First-principles data

Sr2RuSnO6 (strontium ruthenium tin oxide) in I4/m, No. 87 by vdW-DF-C09 => magnetic moment per atom 0.2 μB/atom
CrMnTe2 (chromium manganese telluride) in Pnnm, No. 58, under biaxial strain of +0.75% in the (001) plane by LDA => magnetic moment per atom 0.0 μB/atom
FePb2TaO6 (iron lead tantalum oxide) in Pmm2, No. 25 by PBE => magnetic moment per atom 0.4 μB/atom
BiCrO3 (bismuth chromium oxide) in R32, No. 155, -3% axial strain along [0001] at fixed cross-section by PBE+U => magnetic moment per atom 0.6 μB/atom [measured: unstrained BiCrO3 (C2/c): saturation moment per atom = 0.01 μB (in a saturating field, approximate weak net moment of antiferromagnet, below 120 K)]
NaTl2CoF6 (sodium thallium cobalt fluoride) in P-1, No. 2 by PBE+U => magnetic moment per atom 0.0 μB/atom
Cu2Fe2O3 in I41/amd by PBE+U => magnetic moment per atom 0.0 μB/atom
Co in Fm-3m by PBE => magnetic moment per atom 1.7 μB/atom [measured: saturation moment per atom = 1.7 μB (fcc, approximate value)]
MgCr2O4 in I41/amd, +1% biaxial strain in the (001) plane by r2SCAN => magnetic moment per atom 0.0 μB/atom
AuMnP in P-62m by PBE => magnetic moment per atom 1.2 μB/atom
FePS3 in C2/m, No. 12, under biaxial strain of -2.4% in the (001) plane by optB88-vdW (remark: not the ground state) => magnetic moment per atom 0.0 μB/atom
Ni-Pd compound Ni3Pd in Fm-3m, No. 225, at p = 2 GPa by r2SCAN => magnetic moment per atom 0.6 μB/atom [measured: Ni0.75Pd0.25 (alloy, Fm-3m) at ambient pressure: saturation moment per atom = 0.59 μB]
CuZr in Pm-3m, -1.5% biaxial strain in the (111) plane by PBE (remark: doubtful) => magnetic moment per atom 0.2 μB/atom
Fe-Ni compound Fe5Ni3 in Cmmm, No. 65, under biaxial strain of +1.2% in the (100) plane by LDA (remark: doubtful) => magnetic moment per atom 1.1 μB/atom [measured: unstrained Fe0.625Ni0.375 (alloy): saturation moment per atom = 1.914 μB (2 K, mean moment, mainly fcc)]
VWS2Se2 in P-6m2, on the lattice of TaWS2Se2 by LDA => magnetic moment per atom 0.1 μB/atom
BaVS3 (barium vanadium sulfide) in P63/mmc, No. 194 by HSE03 => magnetic moment per atom 0.2 μB/atom
CdMn2O4 (cadmium manganese oxide) in I41/a, No. 88 by LDA (remark: not the ground state) => magnetic moment per atom 1.1 μB/atom
CrSe2 (chromium selenide), freestanding sheet, uniaxially strained in-plane by +4%, normal to a shortest lattice vector by LDA (VWN) => magnetic moment per atom 0.7 μB/atom
hexagonal FeGe, antiferromagnetic order between adjacent (0001) planes by LDA => magnetic moment per atom 0.0 μB/atom [measured: FeGe (B20, P213): saturation moment per atom = 0.5 μB (bulk, field-saturated helimagnet)]
B1 NdTe by r2SCAN => magnetic moment per atom 1.8 μB/atom
YGdO3 in P3m1, +2% uniaxial strain along [1-100], other dimensions held by PBEsol => magnetic moment per atom 1.4 μB/atom
Fe-Pt-Pd compound Fe12Pt3Pd in I4/mmm, No. 139 by r2SCAN => magnetic moment per atom 2.3 μB/atom
Fe-Ag-Co-Ga compound Fe3Ag2Co3Ga2 in P4mm, No. 99 by PBE => magnetic moment per atom 1.2 μB/atom
MnFePt6 in P4/mmm by PBE => magnetic moment per atom 1.1 μB/atom
Pd-Pt-Ni compound PdPtNi6 in P4/mmm, No. 123 by PBEsol (remark: doubtful) => magnetic moment per atom 0.6 μB/atom